| Crystal | Symmetry | Case | Method | Remark | Result | observed |
|---|---|---|---|---|---|---|
| fluorite CdF2 | - | (111) face, 15.8 Å film | HSE06@PBE | - | ionization potential 10.0 eV | CdF2 (Fm-3m): ionisation energy 11.7 eV (photoemission threshold, UPS) |
| YScAl2N4 | I-4m2, #119 | - | revPBE | doubtful: it includes the strain energy of another functional's geometry | formation energy -1.1 eV per atom | - |
| HfTe2 | P-3m1, #164 | - | optB88-vdW | - | density of states within about 0.2 eV of the Fermi level 0.153 states/eV per atom; mean Fermi velocity 3.675 10⁵ m/s | - |
| Cu2Zn | I4/mmm, #139 | (100) face, 3.9 Å film | DFT-PBE | - | work function 4.2 eV | - |
| chalcopyrite AgGaSe2 | - | (110) face, 4.2 Å film | DFT-PBE | - | ionization potential 6.0 eV | - |
| m-HfO2 | - | - | RPBE | doubtful: it includes the strain energy of another functional's geometry | formation energy -3.4 eV per atom | formation enthalpy -1145 kJ/mol (298 K, Barin thermochemical tables) |
| PaSb2 | - | (100) film, about 9 Å thick | DFT-PBEsol | - | lattice constant a 4.283 Å; lattice constant b 8.604 Å; mean distance to the nearest neighbour 3.013 Å; height between the outermost atoms 6.723 Å | - |
| L12 NiPt3 | Pm-3m | - | MACE-MPA-0 (machine-learned potential) | - | volume 15 Å³ per atom | - |
| Al5P2As3 | R3m | neutral O interstitial, 40-atom cell, from the pure elements | PBE+D3 | doubtful: it includes the strain energy of another functional's geometry | formation energy -1.9 eV | - |
| ordered Ga0.5Al0.5As | Cm, #8 | - | PBEsol+D3(BJ) | - | calculated widest gap near the Fermi level 0.968 eV; calculated gap between filled and empty levels 0.968 eV | - |
| rock-salt CsF | - | (110) face, 8.5 Å film | PET-MAD-S 1.6 (machine-learned potential) | - | surface energy 0.3 J/m² | - |
| cubic ZrN | - | neutral N self-interstitial, 32-atom cell, N-rich | PET-MAD-S 1.6 (machine-learned potential) | - | formation energy 3.0 eV | - |
| Ti3Ni3BSi2 | P-62m, #189 | - | DFT-PBEsol | - | volume 12 Å³ per atom | - |
| Ga6P5N | P31m, #157 | - | MACE-MPA-0 (machine-learned potential) | - | longitudinal speed of sound in a polycrystal 5.514 km/s; transverse speed of sound in a polycrystal 3.107 km/s; elastic Debye temperature 385.1 K | - |
| ordered Ge0.5Sn0.5S0.5Te0.5 | Amm2, #38 | 2D slab, 1 layer | DFT-HSE06 | doubtful | electron affinity 3.6 eV | - |
| GaAl2N3 | Cm | neutral N vacancy (site 2 of 6), 36-atom cell, from the pure elements | SevenNet-l3i5+D3(BJ) (machine-learned potential) | - | formation energy 6.8 eV | - |
| zinc-blende ZnS | F-43m | (110) surface, 13.3 Å film | DFT-PBEsol | - | ionization potential 6.0 eV | ionisation energy 7.5 eV ((110) face, photoemission) |
| AlInB4N3P3 | Cm, #8 | - | PET-OMat-S (machine-learned potential) | - | bulk modulus 154 GPa | - |
| C1b MnPtSb | - | (110) face, 8.7 Å film | DFT-PBE | - | net magnetic moment 1.3 μB per atom | - |
| ordered Cd0.5Zn0.5Te | R3m, #160 | neutral Te self-interstitial, 28-atom cell, from the pure elements | DFT-PBE | - | formation energy 1.6 eV | - |
| C | Fd-3m | (111) surface, 10.3 Å film, hydrogen-capped | PBE+D3(BJ) | doubtful | calculated band gap 3.8 eV | bulk C (diamond, Fd-3m): band gap 5.5 eV (298 K) |
| NbWS4 | Cm, #8 | 2D slab, 1 layer | DFT-PBEsol | - | work function 5.9 eV | - |
| chalcopyrite CuGaSe2 | I-42d, #122 | (110) face, 8.0 Å film | HSEsol | - | ionization potential 6.0 eV | - |
| ordered KCl0.8Br0.2 | R-3m, #166 | (11-20) face, 4.6 Å film | DFT-PBE | - | calculated band gap 4.2 eV | - |